Al3PAs2 in P3m1, #156 | revTPSS | effective mass of electrons 0.32 m0
Ni2In-type MnPtGa, spins alternating (0001) planes | DFT-PBE | net spin moment 0.00 μ_B/atom [observed: MnPtGa (P63/mmc): saturation moment per atom = 1.1 μB (single crystal, 2 K, SQUID-VSM magnetometry)]
ScFeO3 in R-3, #148 | DFT-PBEsol (remark: doubtful) | effective mass of electrons 4.26 m0
CdSnO3 in C2/m, #12 | DFT-PBEsol | lattice constant a 13.94 Å | unit-cell parameter b 3.290 Å | unit-cell parameter c 6.316 Å | density 6.638 g/cm^3 | average nearest-neighbour interatomic distance 2.050 Å | angle β between the conventional lattice vectors a and c 105.3 deg [observed: CdSnO3 (perovskite type, Pnma): density = 7.615 g/cm³ (X-ray cell volume)]